LDA gives zincblende scandium nitride a vL (polycrystal) of 7.846 km/s, a S-wave velocity of the polycrystalline material of 3.554 km/s and a Debye temperature ΘD from the average sound velocity of 497.1 K. As measured, ScN (Fm-3m) has a Debye temperature of 721 K.
GGA-PBEsol gives Cu3Ag3In2 (R-3m) (2 + 2 superlattice) a volume of 15.8 A^3/atom.
GGA-PBEsol predicts that Mg4S2SeTe (P-4m2) has an electron effective mass of 0.24 m_e.
HSEsol+SOC predicts that Nb4Se3S3 (P-1) (2 + 2 superlattice) (remark: doubtful: the cells may differ in a second way, such as a distortion that only some of them made, so their differences needn't come from the stated change) has a density of states within about 0.4 eV of the Fermi energy of 0.301 states/eV per atom.
PET-MAD-S 1.6 (machine-learned potential) gives hafnium diantimonide (P4/nmm) a volume of 24.2 A^3/atom. Measurements on HfSb2 (Pnnm) find a volume of 24.00 Å³/atom (diffraction).
PET-OMat-S (machine-learned potential) predicts that FeCo2Ni2Pt (Cm) (superlattice with 2/2 periodicity) has a heat of formation of -0.09 eV/atom.
TM predicts that MnMoIr6 (P-3m1) (superlattice with 2/2 periodicity) (remark: doubtful: it includes the strain energy of another functional's geometry) has a heat of formation of -0.23 eV/atom.
BEEF-vdW predicts that a sheet of ZnSnO3 (remark: doubtful) has an electron work function of 5.70 eV.
GGA-PBEsol gives zincblende mercury selenide (F-43m) a vL (polycrystal) of 2.974 km/s, a S-wave velocity of the polycrystalline material of 1.345 km/s and a Debye temperature ΘD from the average sound velocity of 146.9 K. In experiments on it, the Debye temperature is 151 K (from elastic constants, 10 MHz pulse-echo elastic constants).
GGA-PBEsol predicts that CuRu4 (C2/m) has a calculated E_gap of 0.00 eV.
MACE-MPA-0 (machine-learned potential) predicts that CrMoP2 (P-6m2) (superlattice with 2/2 periodicity) has a heat of formation of -0.56 eV/atom.
LDA predicts that CrO2 (R3m) (remark: doubtful: it includes the strain energy of another functional's geometry) has a heat of formation of -2.11 eV/atom. When CrO2 (P42/mnm) is measured, the formation enthalpy is -590 kJ/mol (298 K).